DFT results

Within MACE-MPA-0 (machine-learned potential), Al2As3B2In4Sb5 in #44 is found to have a compression modulus of 51 GPa. Mg2HfGa5 in I4/mmm was studied in PET-OMAD-S (machine-learned potential), where its compression modulus equals 68 GPa. Within PBEsol, c-S2Ti is found to have a compression modulus of 54 GPa. Experimentally, S2Ti (P-3m1) has a bulk modulus of 45.9 GPa (by x-ray diffraction under pressure). Ba5In8La2Sr in #139 was studied in SevenNet-0 (machine-learned potential), where its compression modulus equals 28 GPa. AgIn2PSe2 in #119 was studied in PBEsol, where its compression modulus equals 58 GPa. Within PET-OMAD-S (machine-learned potential), Hg2Mg2Zn2SSe5 in Cm is found to have a compression modulus of 53 GPa. AsP2Ta3 in #187 was studied in PBEsol, where its compression modulus equals 206 GPa. AlMo2W in #131 was studied in PET-OMAD-S (machine-learned potential), where its compression modulus equals 235 GPa. CrTa5 in #12 was studied in MACE-MPA-0 (machine-learned potential), where its compression modulus equals 221 GPa. Within PET-OMAD-S+D3(BJ) (machine-learned potential), AlGa2Se4Te2Tl3 in #8 is found to have a compression modulus of 34 GPa. Within EAM (force field), Co8Ni2Pt in #12 is found to have a compression modulus of 181 GPa. AgGaHg2S2Se2 in #8 was studied in PBEsol, where its compression modulus equals 49 GPa. Ag3SSe3Ta in #160 was studied in PBEsol, where its compression modulus equals 27 GPa. Al6Cu5Ni in #10 was studied in MACE-MPA-0 (machine-learned potential) (remark: doubtful: it relaxed to a cell whose proportions differ from the given one's by over 8%), where its compression modulus equals 127 GPa. CaCu4Ni in #187 was studied in PBEsol, where its compression modulus equals 116 GPa. InLa5Se4 in #87 was studied in PET-OMat-S (machine-learned potential), where its compression modulus equals 56 GPa. Within EAM (force field), Ta2AgPd3Cu2 in I4/mmm (remark: doubtful: it relaxed to a cell whose proportions differ from the given one's by over 8%) is found to have a compression modulus of 135 GPa. Mg6In2N in Fm-3m was studied in PBEsol, where its compression modulus equals 53 GPa. HfInNiPt in #216 was studied in MACE-MPA-0 (machine-learned potential), where its compression modulus equals 157 GPa. Within PET-OMat-S (machine-learned potential), AlPt4Sr2Zn3 in #115 is found to have a compression modulus of 88 GPa. Within PET-MAD-S 1.6 (machine-learned potential), As2In6NSb3 in #8 is found to have a compression modulus of 53 GPa. Ag3Sc2 in #139 was studied in PBEsol, where its compression modulus equals 98 GPa. Nb3Cr in C2/m was studied in PET-OMat-S (machine-learned potential), where its compression modulus equals 183 GPa. Within PET-MAD-S 1.6 (machine-learned potential), MoO8WZr in #9 is found to have a compression modulus of 94 GPa. Within PBEsol, MgHgTe2 in I-42d is found to have a compression modulus of 39 GPa. HfNiPtZn in #119 was studied in PBEsol, where its compression modulus equals 186 GPa. Within PET-OMAD-S (machine-learned potential), Nb2W2Mo in Fmm2 is found to have a compression modulus of 218 GPa. I5In2Tl3 in #12 was studied in PBEsol, where its compression modulus equals 18 GPa. Within PBEsol+D3(BJ), Al2O6PbSr in #225 is found to have a compression modulus of 171 GPa. B4HfNb5 in #83 was studied in PET-OMat-S (machine-learned potential), where its compression modulus equals 227 GPa. Within LDA, Ag3As2Ca3P in #189 is found to have a compression modulus of 80 GPa. S2Sc6Te3 in #5 was studied in r2SCAN, where its compression modulus equals 66 GPa.